trigonal WMo3N4 [P-3m1, trigonal], [0001] axis strained uniaxially by -2.25% by rSCAN -> density of states N(E) averaged over approximately EF ± 0.2 eV 0.356 states/eV per atom
TiSiO4 [P2] by MACE-MPA-0 (machine-learned potential) -> mean atomic volume 16.1 Å3/atom
tetragonal La2SbF2Cl [P4mm, tetragonal] by r2SCAN meta-GGA (remark: doubtful: the cell is unstable against strain in DFT) -> elastic stiffness constant C44 8.26 GPa
Fe5Co3PtNi [Amm2], +1% biaxial strain in the (001) plane by PET-OMat-S (machine-learned potential) -> mean atomic volume 11.8 Å3/atom
trigonal Pb2BrI3 [P3m1, trigonal] by BLYP+D3 -> softest optical mode frequency at q = 0 (negative if unstable) 22.20 cm^-1
monoclinic YScSi2O7 [C2, monoclinic], ε = +2% along [100], all other strain components zero by PBE+D3(BJ)-ATM -> elastic strain energy 4.365 meV atom⁻¹, σ (uniaxial, tension positive) 5.633 GPa
Sc3Ni4Ge4 [Immm] by DFT (PBE) -> mean atomic volume 15.2 Å3/atom
cubic disilver oxide, [110] axis strained uniaxially by +0.75% by PET-MAD-S 1.6 (machine-learned potential) -> mean atomic volume 18.0 Å3/atom [experimental value: unstrained Ag2O (Pn-3m): volume = 17.98 Å³/atom (diffraction)]
monoclinic HfZrS2Se2 [Pm, monoclinic], [010] axis strained uniaxially by +2.4% by PBE+D3(BJ) -> maximum distance from Zr to its first-shell neighbors 2.705 Å, average transverse strain -0.451 %
trigonal WMoSSe3 [P3m1, trigonal], -0.75% equibiaxial strain in (0001) by GW (G₀W₀@PBE) -> computed minimum direct energy gap 1.937 eV
CdPbAsCl [P3m1], at 4.5 GPa by DFT-LDA -> computed bandgap energy 0.00 eV
hexagonal MoReS4 [P-6m2, hexagonal] by vdW-DF-cx -> computed bandgap energy 0.00 eV